{"compound": "delafossite LaCuO2", "space_group": "R-3m", "method": "DFT (r2SCAN)", "proportion of oxygen p states at the valence band edge [%]": 28, "VB-edge orbital contribution from Cu(d) [%]": 64}
{"compound": "PbO", "space_group": "Ibam", "observed": "PbO (litharge (α, tetragonal), P4/nmm): band gap = 1.9 eV", "method": "hybrid DFT (HSE06)", "calculated Eg [eV]": 2.9}
{"compound": "orthorhombic Ag1 O4 Rb2 V1", "space_group": "Fddd", "method": "DFT (PBE)", "net magnetic moment μ [Bohr magnetons per atom]": 0.0}
{"compound": "CsCuHfS3", "space_group": "Cmcm", "observed": "band gap = 1.7 eV (powder, diffuse reflectance)", "method": "DFT (PBE)", "calculated Eg [eV]": 0.8}
{"compound": "trigonal In8 Nb1 S1", "space_group": "P-3m1", "method": "DFT (r2SCAN)", "V/N [Å^3/atom]": 25}
{"compound": "chalcopyrite TlCuS2", "observed": "density = 6.32 g/cm³ (chalcopyrite)", "method": "DFT (PBE)", "ρ_calc [g/cm3]": 5.98, "energy relative to competing phases [meV per atom]": 2, "cohesive energy [eV/atom]": 3.14, "electronic density of states at the Fermi level N(EF) [per eV per atom]": 0.04}
{"compound": "rhombohedral Fe3 O6 V1", "space_group": "R-3", "method": "r2SCAN+U", "formation energy [eV/atom]": -1.9}
{"compound": "monoclinic Ga1 La2 Mn1 O6", "space_group": "P2_1/c", "method": "DFT (PBE)", "formation energy [eV/atom]": -2.6}
{"compound": "Ti2Ni4Al3", "space_group": "R-3m", "method": "DFT (PBE)", "modulus of rigidity [GPa]": 57, "Young's modulus [GPa]": 151}
{"compound": "tetragonal Ba2 Br1 O7 Si2 V1", "space_group": "P4bm", "method": "hybrid DFT (HSE06)", "max. atomic moment [Bohr magnetons]": 1.51, "spontaneous magnetization [T]": 0.00, "energy of the lowest non-ferromagnetic order relative to the ferromagnetic state [meV per magnetic atom]": -5}
{"compound": "hexagonal Ca1 Ni5", "space_group": "P6/mmm", "method": "DFT (r2SCAN)", "V/N [Å^3/atom]": 13}
{"compound": "trigonal Lu4 O4 Se1 Te1", "space_group": "P-3m1", "method": "hybrid DFT (HSE06)", "calculated Eg [eV]": 1.1}
{"compound": "tetragonal As1 Co1 Zn2", "space_group": "P4_2/mnm", "method": "DFT (r2SCAN)", "V/N [Å^3/atom]": 16}
{"compound": "rhombohedral nitrogen(IV) oxide", "space_group": "R3m", "method": "DFT (r2SCAN)", "net magnetic moment μ [Bohr magnetons per atom]": 0.0}
{"compound": "MgCN2", "space_group": "R-3m", "method": "hybrid DFT (HSE06)", "calculated Eg [eV]": 5.0}
{"compound": "Ag5SbS4", "space_group": "Cmc21", "method": "DFT (PBE)", "net magnetic moment μ [Bohr magnetons per atom]": 0.0}
{"compound": "CaSiF6", "space_group": "R-3", "observed": "CaSiF6 (phase not stated): density = 2.66 g/cm³ (291 K)", "method": "DFT (PBE)", "ρ_calc [g/cm3]": 2.45, "energy relative to competing phases [meV per atom]": -47, "cohesive energy [eV/atom]": 5.16}
{"compound": "triclinic potassium tetrafluoromanganate(III)", "space_group": "P-1", "method": "DFT (PBE)", "net magnetic moment μ [Bohr magnetons per atom]": 0.7}
{"compound": "AsCl5", "space_group": "Pmmn", "method": "r2SCAN+D4", "V/N [Å^3/atom]": 29}
{"compound": "rhombohedral trisodium hexafluorochromate", "space_group": "R3", "method": "r2SCAN+U", "remark": "the magnetic order is undecided", "net magnetic moment μ [Bohr magnetons per atom]": 0.3}
{"compound": "PbGeO3", "space_group": "Pm-3m", "observed": "PbGeO3 (phase not stated): optical gap = 3.94 eV (powder, nanostructure, flower-like microstructures of nanorods 100-300 nm wide, optical absorption edge)", "method": "DFT (r2SCAN)", "calculated Eg [eV]": 0.1}
{"compound": "triclinic ordered AgSe3.5S5.5", "space_group": "P1", "method": "DFT (PBE)", "V/N [Å^3/atom]": 33}
{"compound": "tetragonal scheelite bismuth vanadium tetraoxide", "observed": "BiVO4 (Pbcn): volume = 13.51 Å³/atom (diffraction)", "method": "DFT (r2SCAN)", "V/N [Å^3/atom]": 13}
{"compound": "LiLa2AuO6", "space_group": "R-3", "method": "DFT (r2SCAN)", "ρ_calc [g/cm3]": 7.78, "energy relative to competing phases [meV per atom]": 17, "cohesive energy [eV/atom]": 5.28}